compound & symmetry & system & method & remark & result & measured \\
\hline
Ca2PtAu & Fm-3m & - & r2SCAN & - & volume 22.1 Å3/atom & - \\
Na2NiIO6 & P21/c & - & r2SCAN+U & - & total magnetic moment per atom 0.10 Bohr magnetons per atom & - \\
K4CdO2F2 & I4/mmm & - & r2SCANh & - & volume 20.1 Å3/atom & - \\
NiZr2N2 & I4/mmm & - & r2SCAN & - & heat of formation -0.91 eV/atom & - \\
Li3PO2F4 & Ama2 & compare: mixture & RPBE & - & DFT-RPBE band gap energy Eg 6.11 eV & - \\
GaVO3 & R-3 & - & r2SCAN+rVV10 & - & volume 9.8 Å3/atom & - \\
CsCu2AuF8 & C2/m & - & r2SCAN & - & largest local moment 0.74 μ_B; spontaneous magnetization 0.00 T; min(E_non-FM) − EFM -55 meV per magnetic atom & - \\
Ti2Os4GeAs & P4/mmm & - & r2SCAN & - & elastic shear modulus 104 GPa; E-modulus 274 GPa & - \\
TlAu3S2 & R-3m & - & HSE06 & - & calculated bandgap 1.09 eV & - \\
LiAl & P63/mmc & - & PBE & - & total magnetic moment per atom 0.00 Bohr magnetons per atom & - \\
orthorhombic YF3 & Pnma & - & r2SCAN0 & - & total magnetic moment per atom 0.00 Bohr magnetons per atom & - \\
V2Co5Si3 & I4/m & - & r2SCAN & - & total magnetic moment per atom 0.70 Bohr magnetons per atom & - \\
VBO3 & P6322 & - & PBE & - & total magnetic moment per atom 0.40 Bohr magnetons per atom & VBO3 (R-3c): net moment 0.362 μB/atom (from static magnetisation) \\
MnO(OH) & Pmn21 & - & r2SCAN+U & - & largest local moment 3.32 μ_B; spontaneous magnetization 0.00 T; min(E_non-FM) − EFM -33 meV per magnetic atom & - \\
Co3SeS5 & Pmn21 & - & r2SCAN & - & total magnetic moment per atom 0.33 Bohr magnetons per atom & - \\
ordered HfI0.5Br1.5 & Cm & - & HSE06 & - & calculated direct gap Eg^dir 1.21 eV & - \\
TeSeO4 & Ima2 & - & r2SCAN & - & total magnetic moment per atom 0.00 Bohr magnetons per atom & - \\
LaCoAl4 & Pmma & - & r2SCAN & - & crystal density 4.68 g/cm³; energy relative to competing phases -4 meV atom⁻¹; E_coh 4.34 eV/atom; electronic density of states at the Fermi level N(EF) 0.20 per eV per atom & density 4.61 g/cm³ (orthorhombic) \\
La3Nb2N6 & I4/mmm & - & r2SCAN & - & crystal density 6.81 g/cm³; energy relative to competing phases -214 meV atom⁻¹; E_coh 6.41 eV/atom; electronic density of states at the Fermi level N(EF) 0.17 per eV per atom & - \\
KNiCoSe2 & I-4m2 & - & r2SCAN & - & crystal density 5.03 g/cm³; electronic density of states at the Fermi level N(EF) 0.41 per eV per atom & - \\
ThCr2Si2-type PrCo2Si2 & I4/mmm & - & PBE & 4f moments left out & total magnetic moment per atom 0.00 Bohr magnetons per atom & - \\
PbGeO3 & R-3 & - & r2SCAN+rVV10 & - & total magnetic moment per atom 0.00 Bohr magnetons per atom & - \\
TiMoB4 & P6/mmm & - & r2SCAN & - & bulk modulus B 289 GPa & - \\
Sr2Sb & I4/mmm & - & r2SCAN & - & crystal density 4.35 g/cm³; energy relative to competing phases 30 meV atom⁻¹; E_coh 3.10 eV/atom; electronic density of states at the Fermi level N(EF) 0.28 per eV per atom & - \\
PtTe & P-3m1 & - & r2SCAN+rVV10 & - & crystal density 10.40 g/cm³; energy relative to competing phases 72 meV atom⁻¹; E_coh 4.61 eV/atom; electronic density of states at the Fermi level N(EF) 0.51 per eV per atom & - \\
CsC2N3 & P1 & - & HSE06 & - & calculated direct gap Eg^dir 3.45 eV & - \\
NaMn2FeO6 & Pmc21 & - & r2SCAN & - & largest local moment 3.85 μ_B; spontaneous magnetization 0.00 T; min(E_non-FM) − EFM -72 meV per magnetic atom & - \\
La2U3O12 & P-3m1 & - & r2SCAN & - & heat of formation -3.42 eV/atom & - \\
SnCl2 & Cm & - & r2SCAN+rVV10 & - & calculated bandgap 3.34 eV & SnCl2 (Pnma): band gap 3.9 eV (300 K, diffuse reflectance) \\
Na2CdSn & F-43m & - & r2SCAN & - & total magnetic moment per atom 0.00 Bohr magnetons per atom & - \\
CsNbN2 & Fd-3m & - & r2SCAN & - & volume 22.0 Å3/atom & - \\
Ba2Ag9Al8 & R-3m & - & PBEsol & - & heat of formation -0.21 eV/atom & - \\